Computed values

| Crystal | Space group | Case | Method | Remark | Result | experimental value |
|---|---|---|---|---|---|---|
| InAl5P2As4 | P3m1 | at 1.5 GPa | LDA | - | cell volume per atom 22.0 Å³ per atom | - |
| NiAgAl2 | Fm-3m | - | GGA-PBEsol | - | E_f -0.29 eV/atom | - |
| orthorhombic Mo6WTa5 | Immm, orthorhombic | - | r²SCAN | - | E_f -0.19 eV/atom | - |
| monoclinic MnSb4Se7 | C2/m, monoclinic | spin-parallel state | LDA | - | cell volume per atom 25.1 Å³ per atom | - |
| orthorhombic C4H10N2O4 | P2_12_12_1, orthorhombic | at a pressure of 8 GPa | HSE06+D3(BJ) | - | calculated minimum direct band gap 6.753 eV | C4H10N2O4 (P212121) at ambient pressure: optical gap 5.1 eV (single crystal, UV-vis absorbance and diffuse reflectance edge) |
| tetragonal Hg4PbS3Se2 | I4mm, tetragonal | - | PET-OMAD-S (machine-learned potential) | - | E_f -0.14 eV/atom | - |
| triclinic C2H6N10O2 | P-1, triclinic | (001) biaxial strain, ε = +2% | optB86b-vdW | doubtful | electron band mass 3.90 m_0 | - |
| monoclinic C24H16S2 | P2_1/c, monoclinic | at a pressure of 1.5 GPa | LDA | - | direction-averaged hole mass m_h (harmonic mean) 2.105 m_0 | - |
| tetragonal ordered Ca3Sn0.5Si0.5O | P4/mmm, tetragonal | - | HSE06 | - | calculated energy gap 0.44 eV | - |
| orthorhombic iron disilicide (FeSi2) | Cmce, orthorhombic | at a pressure of 4 GPa | r2SCAN+rVV10 | - | cell volume per atom 11.9 Å³ per atom | FeSi2 (Cmce) at ambient pressure: volume 12.54 Å³/atom (diffraction) |
| tetragonal SnAlV4 | I422, tetragonal | - | HSE06 | - | bulk modulus K 133 GPa | - |
| trigonal TiMo2S2Se4 | P-3m1, trigonal | - | rev-vdW-DF2 | - | E_f -0.80 eV/atom | - |